Crystal & Space group & System & Method & Cell volume per atom [Å3/atom] & lab value \\
\hline
La2Ti2O7 & Cmc21 & - & SevenNet-l3i5 (machine-learned potential) & 13.0 & La2Ti2O7 (P21): volume = 12.65 Å³/atom (diffraction) \\
tetragonal SnZrSr$_{2}$O$_{6}$ & No. 123 & - & MACE-MPA-0 (machine-learned potential) & 14.3 & - \\
γ-AlLiO$_{2}$ & - & biaxial ε$_{∥}$ = +0.8%, (001) plane & PBEsol & 10.6 & unstrained AlLiO2 (P41212): volume = 10.52 Å³/atom (diffraction) \\
orthorhombic Ru$_{2}$CoSi$_{6}$ & No. 71 & - & PBE & 14.2 & - \\
GaAlAs2 & P3m1 & P3m1 order with 50% unlike pairs & GFN1-xTB (tight binding) & 22.8 & - \\
trigonal SnSiC$_{2}$ & No. 156 & - & PET-MAD-S 1.6 (machine-learned potential) & 13.2 & - \\
tetragonal HfSe$_{2}$ & No. 137 & - & PBEsol & 22.9 & - \\
Zr3CN2 & P-3m1 & +1.5% uniaxial strain along [1-100] & MACE-MPA-0 (machine-learned potential) & 12.6 & - \\
trigonal GaAuTe$_{2}$ & No. 156 & biaxial ε$_{∥}$ = -1%, (0001) plane & LDA & 29.1 & - \\
Sc2InGaO6 & R3 & R3 order with 12% unlike pairs & PBE & 11.8 & - \\
hexagonal Pd$_{10}$YNa & No. 191 & [0001] axis strained uniaxially by +0.8% & PBEsol & 17.3 & - \\
Sr2TiPbO6 & I4/m & - & PBE+U & 14.0 & - \\
orthorhombic In$_{4}$NSb$_{3}$ & No. 38 & - & LDA & 28.0 & - \\
rhombohedral Nb$_{3}$N$_{2}$ & No. 166 & - & PBE & 12.6 & - \\
spinel ZnGa$_{2}$O$_{4}$ & - & - & MACE-MPA-0 (machine-learned potential) & 10.8 & - \\
cubic BiK$_{3}$ & No. 225 & - & optB88-vdW & 38.9 & BiK3 (P63/mmc): volume = 45.17 Å³/atom (diffraction) \\
zincblende TaC & - & - & PET-OMat-S (machine-learned potential) & 14.1 & TaC (Fm-3m): volume = 11.04 Å³/atom (diffraction) \\
trigonal SnGe$_{2}$Si$_{5}$ & No. 156 & biaxial ε$_{∥}$ = +1.6%, (0001) plane & PET-OMat-S (machine-learned potential) & 23.5 & - \\
rock-salt InN & Fm-3m & +1.5% biaxial strain in the (001) plane & PBE & 13.3 & unstrained InN (P63mc): volume = 15.39 Å³/atom (diffraction) \\
macedonite (TiPbO$_{3}$) & - & [110] axis strained uniaxially by +2.4% & LDA & 12.0 & unstrained TiPbO3 (P4mm): volume = 12.67 Å³/atom (158 K, diffraction) \\
L10 PtNi & No. 123 & - & LDA & 12.4 & - \\
Ag6AlAs & Pmm2 & - & LDA & 16.1 & - \\
orthorhombic AlGa$_{2}$As$_{3}$ & No. 44 & - & revPBE & 24.7 & - \\
NbW & Cmmm & - & PBEsol & 16.4 & - \\
orthorhombic In$_{3}$Ag$_{2}$Au & No. 38 & [100] axis strained uniaxially by +1% & LDA & 19.4 & - \\
orthorhombic CuNi$_{3}$ & No. 65 & - & EAM (force field) & 11.6 & - \\
cubic TiC & - & - & AM05 & 9.9 & volume = 10.13 Å³/atom (diffraction) \\
monoclinic SnGeSe$_{4}$ & No. 10 & [001] axis strained uniaxially by +1% & LDA & 23.0 & - \\
Ti2VCN2 & C2/m & -0.5% biaxial strain in the (100) plane & GFN1-xTB (tight binding) & 8.6 & - \\
InAlP2 & R3m & -2% biaxial strain in the (0001) plane & PBE & 22.9 & - \\
InSc2AlN4 & P-4m2 & - & LDA & 13.2 & - \\
rhombohedral NiCuSeTe & No. 160 & under 12 GPa pressure & PET-OMat-S (machine-learned potential) & 16.0 & - \\